When La3Sc3Se8Y (R-3m, #166) is calculated with r2SCAN+rVV10, the λ_dip (reflectance) is 550 nm and the minimum reflectance of the dip is 9 %.

When AgF6Ni2 (P4_2/mnm, #136) is calculated with r2SCAN+U, the ab-plane effective electron mass is 1.4 m_0.

We ran r²SCAN on Au5Pd6Sc (Immm, #71) and found that its Sc-site V_zz is 0.45 ×10²¹ V/m², its EFG asymmetry parameter η at the Sc site is 0.87, its size of the Sc NMR quadrupolar coupling C_Q is 2.42 MHz and its highest-frequency Sc NQR line is 0.476 MHz.

We ran r²SCAN on FrAgGeF6 (P312) and found that its mean Bader charge on francium atoms is 0.97 e, its mean Bader charge on silver atoms is 0.80 e, its mean Bader charge on germanium atoms is 2.79 e and its mean Bader charge on fluorine atoms is -0.76 e.

When Sr5Bi2Sb2 (Cmce) is calculated with HSE06, the calculated min. direct gap is 0.76 eV, the calculated E_g (with SOC) is 0.15 eV and the calculated direct band gap with SOC is 0.43 eV.

We ran r²SCAN on Cr8CuFe2NiS16 (R3m, #160) and found that its first-neighbor distance r(Ni–S) is 2.26 Å, its first-neighbor distance r(Fe–S) is 2.27 Å, its first-neighbor distance r(Cu–S) is 2.29 Å and its first-neighbor distance r(Cr–S) is 2.37 Å.

When Au3Sn4As (Cmmm) is calculated with r²SCAN, the unscreened plasma frequency is 6.46 eV, the rms band velocity at the Fermi level is 9.48 ×10⁵ m/s, the resistivity–mean free path product (ρλ) is 11.9 ×10⁻¹⁶ Ω m², the minimum plasma energy ħω_p is 6.10 eV, the maximum Drude plasma frequency is 6.65 eV and the ρλ product along the best axis is 11.0 ×10⁻¹⁶ Ω m².

When C14H16N2S (P-1, #2) is calculated with r2SCAN+rVV10, the electron density-of-states effective mass is 8.7 m_0, the effective density of states in the conduction band at room temperature is 6.5e+20 cm^-3, the E_CB2 − E_CB1 is 0.00 eV, the hole effective mass is 6.6 m_0, the hole density-of-states effective mass is 6.4 m_0 and the 300 K effective density of valence-band states N_V is 4e+20 cm^-3.

We ran r²SCAN on CrFe3W2 (R-3m, #166) and found that its nearest-neighbour Fe–Fe distance is 2.37 Å, its first-neighbor distance r(Cr–Fe) is 2.38 Å and its first-neighbor distance r(W–Fe) is 2.77 Å.

When Ca2Co2Ge2N (C2/m) is calculated with r²SCAN, the logarithmic volume derivative of the magnetic moment is 2.24 and the bulk modulus −V(∂P/∂V) is 82.0 GPa.

When β-platinic oxide (Pnnm, #58) is calculated with r²SCAN, the r2SCAN gap without SOC is 0.83 eV. As measured, PtO2 (P-3m1) has a band gap of 1.8 eV (nanostructure, quoted from Jin et al.).

When GeLa2Ru (P2_1/m, #11) is calculated with r²SCAN, the ε″ (interband, 0.5 eV) is 76, the ε″ (interband, 0.75 eV) is 49, the ε″ (interband, 1 eV) is 38, the ε″ (interband, 1.25 eV) is 29, the ε″ (interband, 1.5 eV) is 23 and the ε″ (interband, 2 eV) is 18.

When La4SSbTe2 (P2/m, #10) is calculated with r2SCAN+rVV10, the average QTAIM atomic volume of La is 24.3 Å³, the average QTAIM atomic volume of Sb is 41.9 Å³, the average QTAIM atomic volume of Te is 42.7 Å³ and the average QTAIM atomic volume of S is 30.5 Å³.

When La2Au (C2/m) is calculated with r²SCAN, the spectral extent of optical hyperbolicity is 0.00 eV and the mean imaginary part of the interband dielectric function from 800 to 2500 nm is 53.

We ran r2SCAN shifted to the HSE06 gap on Mg2S2SeZn (Cmc2_1, #36) and found that its refractive index n_a at 589 nm is 2.18, its n (E ∥ b, λ = 589 nm) is 2.19 and its refractive index n in the crystallographic c direction at λ = 589 nm is 2.21.

When LaWN3 (P4mm) is calculated with r²SCAN, the lanthanum 5d occupation number per atom is 1.2, the DOS-weighted average of E − E_F over occupied La 5d states is -3.40 eV, the lanthanum 4f occupation number per atom is 0.2, the DOS-weighted average of E − E_F over occupied La 4f states is -2.13 eV, the tungsten 5d occupation number per atom is 3.4 and the DOS-weighted average of E − E_F over occupied W 5d states is -4.60 eV.

We ran r²SCAN on La3Pd2Au4 (C2/m) and found that its spectral reflectance R(λ) at 450 nm is 45 %, its spectral reflectance R(λ) at 550 nm is 36 %, its spectral reflectance R(λ) at 633 nm is 42 % and its spectral reflectance R(λ) at 650 nm is 45 %.

We ran r²SCAN on InSi2Y2 (P4/mbm, #127) and found that its unscreened plasma frequency is 3.68 eV, its rms band velocity at the Fermi level is 6.15 ×10⁵ m/s, its resistivity–mean free path product (ρλ) is 23.1 ×10⁻¹⁶ Ω m², its minimum plasma energy ħω_p is 3.60 eV, its maximum Drude plasma frequency is 3.71 eV and its ρλ product along the best axis is 21.7 ×10⁻¹⁶ Ω m².

When CCo2MgRu (P4/mmm, #123) is calculated with r²SCAN, the logarithmic volume derivative of the magnetic moment is 1.75 and the bulk modulus −V(∂P/∂V) is 186 GPa.

We ran r2SCAN+SOC on Al2MgTe4 (R-3m, #166) and found that its energy separation of the spin-split valence bands is 0.00 meV, its spin-splitting coefficient α_VB is 0.00 eV Å, its conduction-band spin splitting is 0.00 meV and its CB spin-splitting coefficient α is 0.00 eV Å.

When NaLi2PuCl8 (P-1) is calculated with r2SCAN+rVV10, the first-neighbor distance r(Li–Cl) is 2.28 Å, the first-neighbor distance r(Pu–Cl) is 2.49 Å and the first-neighbor distance r(Na–Cl) is 2.66 Å.

When C7H19IN2 (P21) is calculated with HSE06, the calculated energy gap is 5.87 eV.

We ran r²SCAN on Al6GaZn5 (P2/m, #10) and found that its Zn 3d PDOS at E_F (states/eV/Zn atom) is 0.014, its Ga 4s PDOS at E_F (states/eV/Ga atom) is 0.10, its Ga 4p PDOS at E_F (states/eV/Ga atom) is 0.27 and its Al 3p PDOS at E_F (states/eV/Al atom) is 0.26.

We ran r2SCAN+rVV10 on Al2Cl8KTl (R-3, #148) and found that its splitting of the top two valence bands is 0.00 eV.